Simulation summary

HSE06+D3 gives PtAsSe (Pbcn) a theoretical least direct gap of 1.96 eV, a theoretical band gap with spin-orbit coupling of 1.72 eV, a density of 9.42 g/cm³ and an energy above competing phases of 151 meV/atom.
DFT-HSE06 gives rubidium lithium selenide (RbLiSe) (P4/nmm) a theoretical least direct gap of 3.45 eV.
DFT-r2SCAN predicts that aluminum chloride (Cmcm) has a theoretical least direct gap of 3.93 eV.
DFT-HSE06 gives orthorhombic LaGaO3 (Pnma) a theoretical least direct gap of 5.51 eV and a theoretical band gap with spin-orbit coupling of 5.42 eV. As measured, LaGaO3 (Pnma) has a band gap of 4.4 eV and a band gap of 4.4 eV (orthorhombic perovskite).
DFT-HSE06 gives CuAuIn2Te2Se2 (C2) a theoretical least direct gap of 0.32 eV and a theoretical band gap with spin-orbit coupling of 0.17 eV.
DFT-HSE06 predicts that barium cadmium selenide (BaCdSe₂) (Pnma) has a theoretical least direct gap of 2.08 eV.
HSE06+D3 predicts that silver cadmium indium sulfide (AgCd₂InS₄) (Cm) has a theoretical least direct gap of 1.33 eV, a theoretical band gap with spin-orbit coupling of 1.32 eV, a density of 4.95 g/cm³ and an energy above competing phases of 26 meV/atom.
DFT-HSE06 predicts that laihunite (Fe₃Si₂O₈) has a theoretical least direct gap of 1.94 eV, a density of 4.09 g/cm³ and an energy above competing phases of 62 meV/atom. Measurements on it find a density of 4.11 g/cm³ (laihunite, calculated from X-ray cell).
DFT-HSE06 gives barium palladium sulfide (BaPdS₂) (Cmcm) a theoretical least direct gap of 1.22 eV and a theoretical band gap with spin-orbit coupling of 1.22 eV.
DFT-HSE06 gives aluminum monotelluride (P3̄m1) a theoretical least direct gap of 2.17 eV.
DFT-HSE06 predicts that zirconium tin fluoride (ZrSnF₆) (P2/c) has a theoretical least direct gap of 5.06 eV and a theoretical band gap with spin-orbit coupling of 5.02 eV.
DFT-HSE06 predicts that intermetallic Nb₄Ni₅Sn₅ (I4̄) has a theoretical least direct gap of 0.92 eV and a theoretical band gap with spin-orbit coupling of 0.68 eV.
DFT-HSE06 predicts that SiTeS (P2₁/c) has a theoretical least direct gap of 2.75 eV and a theoretical band gap with spin-orbit coupling of 2.64 eV.
DFT-HSE06 predicts that calcium magnesium oxide (Pmmn) has a theoretical least direct gap of 5.95 eV.
DFT-HSE06 predicts that copper beryllium tin telluride (Cu₂BeSnTe₄) (I4̄2m) has a theoretical least direct gap of 0.41 eV and a theoretical band gap with spin-orbit coupling of 0.09 eV.
DFT-HSE06 predicts that MgAg₂GeS₄ (Pc) has a theoretical least direct gap of 2.59 eV and a theoretical band gap with spin-orbit coupling of 2.58 eV.